Al2Zr2GeO6(BO3)2 in C2 / DFT-r2SCAN / bulk modulus K: 218 GPa
LaGeTaO6 in No. 149 / DFT-r2SCAN / bulk modulus K: 155 GPa
PaOs3B in Pm-3m / DFT-r2SCAN / bulk modulus K: 287 GPa
ZrNbB2S in No. 156 / DFT-r2SCAN / bulk modulus K: 204 GPa
TlMg2SbO6 in No. 148 / r2SCAN+rVV10 / bulk modulus K: 149 GPa
Sc5SbTe5 in No. 12 / r2SCAN+rVV10 / bulk modulus K: 58 GPa
Zr2CuSb3 in No. 115 / DFT-r2SCAN / bulk modulus K: 98 GPa
Ra4Ba4PtHf7O24 in No. 215 / r2SCAN+rVV10 / bulk modulus K: 175 GPa
Ni2MnS3 in No. 167 / DFT-r2SCAN / bulk modulus K: 98 GPa
Ti6Sn7O26 in C2/c / DFT-r2SCAN / bulk modulus K: 201 GPa
Li2Ti3N4 in No. 166 / DFT-r2SCAN / bulk modulus K: 177 GPa
CsAgSiTe3 in No. 17 / DFT-r2SCAN / bulk modulus K: 26 GPa
SrCu2Si2 in I4/mmm / DFT-r2SCAN / bulk modulus K: 92 GPa
HfNbN2 in No. 194 / DFT-r2SCAN / bulk modulus K: 294 GPa
GeSbPSe in No. 160 / r2SCAN+rVV10 / bulk modulus K: 34 GPa
MgNi3O4 in No. 221 / DFT-r2SCAN / bulk modulus K: 204 GPa
ZrSiSe in P4/nmm / r2SCAN+rVV10 / bulk modulus K: 107 GPa; vs experimental value: bulk modulus = 80 GPa (tetragonal P4/nmm, 298 K, Birch-Murnaghan fit, B0' = 16, high-pressure synchrotron XRD)
CdSc2S4 in No. 227 / r2SCAN+rVV10 / bulk modulus K: 79 GPa
ThBiSb in No. 139 / r2SCAN+rVV10 / bulk modulus K: 75 GPa
γ-BiB3O6 / DFT-r2SCAN / bulk modulus K: 135 GPa; vs experimental value: BiB3O6 (C2): bulk modulus = 38 GPa (high-pressure powder XRD)
TaNbRe2 in No. 225 / DFT-r2SCAN / bulk modulus K: 288 GPa
Sr2BiScO6 in No. 14 / DFT-r2SCAN / bulk modulus K: 141 GPa
Tl2SnTeS2 in No. 62 / r2SCAN+rVV10 / bulk modulus K: 21 GPa
Na6Cu3Ti2GeO12 in No. 2 / r2SCAN+U / bulk modulus K: 115 GPa